First-principles data

According to r²SCAN+rVV10, VCo4Al5 [P4/mmm, no. 123] has a volume of 11.8 A^3/atom.
At the r2SCAN meta-GGA level, neutral antisite La on the Au sublattice in La2AuGe [P2_1/m, no. 11] (32 atoms/cell) shows an average outward breathing displacement of the defect's nearest neighbours of 0.080 Å and a maximum host-atom displacement of 0.213 Å.
At the r²SCAN+SOC level, a neutral Ir vacancy (site 1 of 3) in Y2Ir4Ge3Si [P-4m2] (30-atom cell) shows a density of electronic states g(E) within roughly 0.4 eV on either side of the Fermi level of 0.467 states/eV per atom.
At the r2SCAN meta-GGA level, Pt4NiAl4Co [Amm2, no. 38] shows an enthalpy of formation of -0.80 eV atom⁻¹.
At the HSE06 hybrid DFT level, Li incorporated on the Mg sublattice in MgRhCo2C [Pmmm, no. 47] (on 1 of 6 sublattice sites) shows a density of electronic states g(E) within roughly 0.4 eV on either side of the Fermi level of 0.288 states/eV per atom, a spin polarization near the Fermi level of -11.10 %, a total spin magnetic moment of the cell of 18.22 μ_B and a maximum atom-resolved spin moment of 1.833 μ_B.
According to r²SCAN+D3(BJ), a 2D form of HfSTe [P2_1/m, no. 11] (2 layers thick) has an IP of 5.05 eV.
At the HSE06 hybrid DFT level, the (10-10) surface of HfZrSn [P-62m] (13.3 Å film) shows a calculated energy band gap of 0.00 eV.
According to PET-OMat-S (machine-learned potential), HfZr4Ag [P4/mmm, no. 123] has a volume of 22.1 A^3/atom.
According to PET-OMAD-S (machine-learned potential), Al substituting for Pt (site 1 of 2) in TiPt4Se10 [P-3m1] (1 in 12) (remark: doubtful: it includes the strain energy of another functional's geometry) has a substitution energy E_sub of -0.95 eV.
At the PBEsol+DMFT level, a film, in (10-10) orientation, of FeGa2Al6 (~12 Å thick, indexed on the ordered crystal's axes, outermost Al replaced by Zr) shows a largest screened d-shell local moment in the paramagnetic phase of 0.591 μ_B, a largest unscreened (instantaneous) d-shell local moment of 1.737 μ_B and a quasiparticle mass renormalisation of 1.387.
According to v2-sregTM, Co4Pt3Pd [P4/mmm, no. 123] has a density of electronic states g(E) within roughly 0.4 eV on either side of the Fermi level of 0.939 states/eV per atom, a spin polarization near the Fermi level of -60.18 % and a maximum atom-resolved spin moment of 1.955 μ_B.
At the DFT (PBEsol) level, a neutral native Se interstitial in YZrPSe [R3m, no. 160] (28-atom supercell, referenced to the pure elements) shows an energy of formation of 2.46 eV.
According to r2SCAN meta-GGA, Pt2Pd(110) [I4/mmm, no. 139] (thickness t = 9.8 Å) has a ⟨dNN⟩ of 2.735 Å, a distance between the top and bottom atomic planes of the slab of 7.938 Å and a shortest interatomic distance of 2.718 Å.
At the optB88-vdW level, Ta incorporated on the Ti sublattice in Mg2TiIr5B2 [P4/mbm, no. 127] (on 1 of 4 sublattice sites) (remark: doubtful: it includes the strain energy of another functional's geometry) shows a substitution energy E_sub of 0.77 eV.
At the r2SCAN meta-GGA level, neutral Cu at an interstitial site in MnIn2SnO6 [R-3, no. 148] (30 atoms/cell) (remark: not the ground state) shows a maximum host-atom displacement of 0.196 Å.
At the OFR2 level, MnFeB2 [Pmc21] shows a density of electronic states g(E) within roughly 0.4 eV on either side of the Fermi level of 0.496 states/eV per atom, a spin polarization near the Fermi level of -45.65 % and a maximum atom-resolved spin moment of 1.908 μ_B.
At the HSE12s level, Ca2AgGaN(001) [P2_1/m, no. 11] (thickness t = 14.7 Å) (remark: doubtful: it includes the strain energy of another functional's geometry) shows a surface energy of 0.55 J m-2.
At the TM level, Ta2VN3 [R32, no. 155] shows a volume of 10.1 A^3/atom.
According to DFT (PBEsol), cubic PrAlO3 has a volume of 10.4 A^3/atom. When PrAlO3 (R-3c) is measured, the volume is 10.78 Å³/atom (diffraction).
According to HSE12s, a sheet of V2Sn2S3Se5 [Cm] (1 layer) has a magnetic moment per atom of 0.23 μ_B/atom.
At the SevenNet-l3i5 (machine-learned potential) level, a neutral missing Zn atom in CdHgZn2Se4 [Pmm2, no. 25] (32-atom supercell, referenced to the pure elements) shows an energy of formation of 2.46 eV.
At the r2SCAN meta-GGA level, Cd7SSe2Te4 [Cm, no. 8] shows a cell parameter a of 32.09 Å, a lattice parameter b of 4.486 Å and a c-axis length of 6.304 Å.
At the HSE06 hybrid DFT level, Zn incorporated on the Ga sublattice in Au9Ga2Bi [P6/mmm, no. 191] (on 1 of 6 sublattice sites) (remark: doubtful: it relaxed to a cell whose proportions differ from the given one's by over 8%) shows a density of electronic states g(E) within roughly 0.4 eV on either side of the Fermi level of 0.250 states/eV per atom.
At the SCAN+rVV10 level, Ge incorporated on the In sublattice in InBi [P-6m2, no. 187] (on 1 of 18 sublattice sites) (remark: doubtful: the cells may differ in a second way, such as a distortion that only some of them made, so their differences needn't come from the stated change) shows a density of electronic states g(E) within roughly 0.4 eV on either side of the Fermi level of 0.485 states/eV per atom.
According to TM, K2Cu3Ge5O14 [P-1, no. 2] has a maximum atom-resolved spin moment of 0.644 μ_B.
At the r2SCAN meta-GGA level, Fe2Si3Ge5As3P5 [P1, no. 1] shows an enthalpy of formation of -0.12 eV atom⁻¹.
According to DFT-LDA, Co incorporated on the Cu sublattice in stannite-type Cu2ZnGeTe4 (on 1 of 8 sublattice sites) (remark: doubtful: it includes the strain energy of another functional's geometry) has a substitution energy E_sub of 1.25 eV.
According to optPBE-vdW, a neutral missing Br atom (4-fold site) in Li2FeBr4 [Cmmm, no. 65] (28 atoms/cell) has a total spin magnetic moment of the cell of 15 μ_B and a maximum atom-resolved spin moment of 3.353 μ_B.
According to TM, a neutral Ir vacancy in ZrTaIr2 [P4/mmm] (32-atom cell) has a density of electronic states g(E) within roughly 0.4 eV on either side of the Fermi level of 0.728 states/eV per atom.
According to HSE06 hybrid DFT, ZrAl8B18 [C2/c] (middle pair) has a density of electronic states g(E) within roughly 0.4 eV on either side of the Fermi level of 0.117 states/eV per atom.
According to HSE06 hybrid DFT, Ta2Mn7FeCd2 [Pm, no. 6] (remark: doubtful: it includes the strain energy of another functional's geometry) has an enthalpy of formation of 0.77 eV atom⁻¹.
According to r2SCAN meta-GGA, H incorporated on the Li sublattice in ferroelectric LiNbO3 (on 1 of 14 sublattice sites) has a cell parameter a of 5.144 Å, a c-axis length of 13.90 Å, an average distance from the dopant site to its 6 nearest neighbors of 2.347 Å and a volume change per atom of 0.221 %.